DFT results

compound & symmetry & system & experiment & theory & result \\
\hline
matlockite-type BaFCl & - & at 3 gigapascals & BaFCl (P4/nmm) at ambient pressure: a = 4.394 Å; BaFCl (tetragonal, P4/nmm) at ambient pressure: density 4.51 g/cm³ (291 K) & PBEsol & a 4.277 Å; cell parameter along the c axis 7.065 Å; mass density 4.927 g cm⁻³; average nearest-neighbor distance 2.765 Å; shortest Cl–X distance (X in the first shell) 3.096 Å; d_max from Cl to its first coordination shell 3.284 Å \\
LiScS2 & R-3m, #166 & uniaxial [1-100] strain of +0.75% & unstrained LiScS2 (α-NaFeO2 type, R-3m): a = 3.687, c = 18.318 Å & PBEsol & a 3.666 Å; cell parameter along the c axis 17.95 Å; mass density 2.780 g cm⁻³; average nearest-neighbor distance 2.571 Å; shortest S–X distance (X in the first shell) 2.558 Å; d_max from S to its first coordination shell 2.625 Å \\
CdHgTe2 & R3m, #160 & - & - & PBEsol & a 4.611 Å; cell parameter along the c axis 22.53 Å; mass density 6.824 g cm⁻³; average nearest-neighbor distance 2.819 Å \\
gamma-TiCu & P4/nmm & at 4.5 GPa & TiCu (amorphous) at ambient pressure: density 6.25 g/cm³; TiCu (γ, B11, P4/nmm) at ambient pressure: a = 3.12, c = 5.9 Å & PBEsol & a 3.047 Å; cell parameter along the c axis 5.784 Å; mass density 6.889 g cm⁻³; average nearest-neighbor distance 2.541 Å; shortest Ti–X distance (X in the first shell) 2.580 Å; d_max from Ti to its first coordination shell 3.096 Å \\
In2GaPSb2 & I-4m2, #119 & - & - & PBEsol & a 4.357 Å; cell parameter along the c axis 18.57 Å; mass density 5.407 g cm⁻³; average nearest-neighbor distance 2.620 Å \\
CaCN2 & R-3m, #166 & +0.75% equibiaxial strain in (0001) & unstrained CaCN2 (CsCl2I type, R-3m): a = 3.67, c = 14.85 Å; unstrained CaCN2 (R-3m): density 2.29 g/cm³ (given as specific gravity) & PBEsol & a 3.684 Å; cell parameter along the c axis 14.71 Å; mass density 2.308 g cm⁻³; average nearest-neighbor distance 1.539 Å; shortest C–X distance (X in the first shell) 1.235 Å; d_max from C to its first coordination shell 1.235 Å \\
LiBGeO4 & I-4, #82 & +0.8% equibiaxial strain in (001) & unstrained LiBGeO4 (I-4): a = 4.508 Å (powder XRD) & PBEsol & a 4.549 Å; cell parameter along the c axis 6.844 Å; mass density 3.620 g cm⁻³; average nearest-neighbor distance 1.594 Å; shortest B–X distance (X in the first shell) 1.478 Å; d_max from B to its first coordination shell 1.478 Å \\
BeZnSeTe & P3m1 & +0.75% biaxial strain in the (0001) plane & - & PBEsol & a 3.996 Å; cell parameter along the c axis 6.505 Å; mass density 5.188 g cm⁻³; average nearest-neighbor distance 2.339 Å; shortest Be–X distance (X in the first shell) 2.226 Å; d_max from Be to its first coordination shell 2.448 Å \\
rock-salt NaF & Fm-3m & - & a = 4.624 Å (rock salt), density 2.79 g/cm³ (villiaumite, cubic) & PBEsol & a 4.628 Å; mass density 2.814 g cm⁻³; average nearest-neighbor distance 2.314 Å; average distance d_avg from F to the 6 nearest atoms 2.314 Å \\
NaAlSi & P4/nmm, #129 & at 4 gigapascals & NaAlSi (P4/nmm) at ambient pressure: a = 4.119, c = 7.362 Å (polycrystal) & PBEsol & a 4.014 Å; cell parameter along the c axis 7.047 Å; mass density 2.284 g cm⁻³; average nearest-neighbor distance 2.666 Å; shortest Al–X distance (X in the first shell) 2.524 Å; d_max from Al to its first coordination shell 2.524 Å \\
ullmannite (NiSbS) & - & - & a = 5.91 Å (ullmannite, X-ray diffraction), density 6.85 g/cm³ (ullmannite) & PBEsol & a 5.857 Å; mass density 7.025 g cm⁻³; average nearest-neighbor distance 2.398 Å \\
Ga2AlN3 & I-4m2, #119 & +0.5% equibiaxial strain in (001) & - & PBEsol & a 3.172 Å; cell parameter along the c axis 13.27 Å; mass density 5.186 g cm⁻³; average nearest-neighbor distance 1.924 Å; shortest Al–X distance (X in the first shell) 1.901 Å; d_max from Al to its first coordination shell 1.901 Å \\
wurtzite AlN & P63mc, #186 & - & a = 3.11, c = 4.979 Å (hexagonal), density 3.26 g/cm³ (wurtzite, 300 K) & PBEsol & a 3.114 Å; cell parameter along the c axis 4.984 Å; mass density 3.253 g cm⁻³; average nearest-neighbor distance 1.891 Å; shortest Al–X distance (X in the first shell) 1.891 Å; d_max from Al to its first coordination shell 1.904 Å \\
SiC & P3m1, #156 & at 7.5 gigapascals & SiC (4H, P63mc) at ambient pressure: density 3.21 g/cm³ & PBEsol & a 3.048 Å; cell parameter along the c axis 12.47 Å; mass density 3.320 g cm⁻³; average nearest-neighbor distance 1.866 Å; shortest Si–X distance (X in the first shell) 1.865 Å; d_max from Si to its first coordination shell 1.874 Å \\
SrGaSnH & P3m1, #156 & -0.8% equibiaxial strain in (0001) & unstrained SrGaSnH (P3m1): a = 4.483, c = 5.191 Å (diffraction) & PBEsol & a 4.387 Å; cell parameter along the c axis 5.047 Å; mass density 5.470 g cm⁻³; average nearest-neighbor distance 2.164 Å; shortest Ga–X distance (X in the first shell) 1.734 Å; d_max from Ga to its first coordination shell 1.734 Å \\
ScNi & Pm-3m & at 4 GPa & ScNi (Pm-3m) at ambient pressure: a = 3.171 Å (polycrystal, X-ray diffraction) & PBEsol & a 3.092 Å; mass density 5.822 g cm⁻³; average nearest-neighbor distance 2.678 Å; shortest Ni–X distance (X in the first shell) 2.678 Å; d_max from Ni to its first coordination shell 2.678 Å; volume strain εV -3.065 % \\
ScAlN2 & P3m1, #156 & +2.4% equibiaxial strain in (0001) & - & PBEsol & a 3.407 Å; cell parameter along the c axis 4.884 Å; mass density 3.381 g cm⁻³; average nearest-neighbor distance 1.950 Å; shortest Al–X distance (X in the first shell) 1.888 Å; d_max from Al to its first coordination shell 2.002 Å \\
C & R-3m, #166 & -1.5% equibiaxial strain in (0001) & unstrained C (phase not stated): density 3.5 g/cm³ (293 K, higher of two allotrope values) & rev-vdW-DF2 & a 2.428 Å; cell parameter along the c axis 20.16 Å; mass density 2.325 g cm⁻³; average nearest-neighbor distance 1.402 Å; shortest C–X distance (X in the first shell) 1.402 Å; d_max from C to its first coordination shell 1.402 Å \\
α-Sn & Fd-3m & - & a = 6.489 Å (α, diamond, below 13 C), density 5.76 g/cm³ (α, 293 K) & PBEsol & a 6.529 Å; mass density 5.667 g cm⁻³; average nearest-neighbor distance 2.827 Å; shortest Sn–X distance (X in the first shell) 2.827 Å; d_max from Sn to its first coordination shell 2.827 Å \\
TaNbC2 & P-6m2, #187 & - & - & PBEsol & a 3.025 Å; cell parameter along the c axis 5.719 Å; mass density 10.91 g cm⁻³; average nearest-neighbor distance 2.255 Å \\
griceite (LiF) & - & at 10 gigapascals & LiF (Fm-3m) at ambient pressure: a = 4 Å, density 2.64 g/cm³ (single crystal, 295.4 K) & PBEsol & a 3.863 Å; mass density 2.989 g cm⁻³; average nearest-neighbor distance 1.931 Å; shortest F–X distance (X in the first shell) 1.931 Å; d_max from F to its first coordination shell 1.931 Å; volume strain εV -10.14 % \\
zinc-blende GaP & F-43m & - & a = 5.451 Å (zincblende, 298 K), density 4.138 g/cm³ (cubic, 300 K) & PBEsol & a 5.439 Å; mass density 4.157 g cm⁻³; average nearest-neighbor distance 2.355 Å; shortest Ga–X distance (X in the first shell) 2.355 Å; d_max from Ga to its first coordination shell 2.355 Å \\
hafnon (HfSiO4) & - & at 12 gigapascals & HfSiO4 (hafnon, zircon type, I41/amd) at ambient pressure: density 7 g/cm³; HfSiO4 (zircon type (hafnon), I41/amd) at ambient pressure: a = 6.581 Å (synthetic) & PBEsol & a 6.466 Å; cell parameter along the c axis 5.896 Å; mass density 7.290 g cm⁻³; average nearest-neighbor distance 1.688 Å; shortest Si–X distance (X in the first shell) 1.612 Å; d_max from Si to its first coordination shell 1.612 Å \\
zinc-blende AlP & - & - & a = 5.451 Å (300 K), density 2.4 g/cm³ (cubic, 300 K) & PBEsol & a 5.476 Å; mass density 2.344 g cm⁻³; average nearest-neighbor distance 2.371 Å; shortest Al–X distance (X in the first shell) 2.371 Å; d_max from Al to its first coordination shell 2.371 Å \\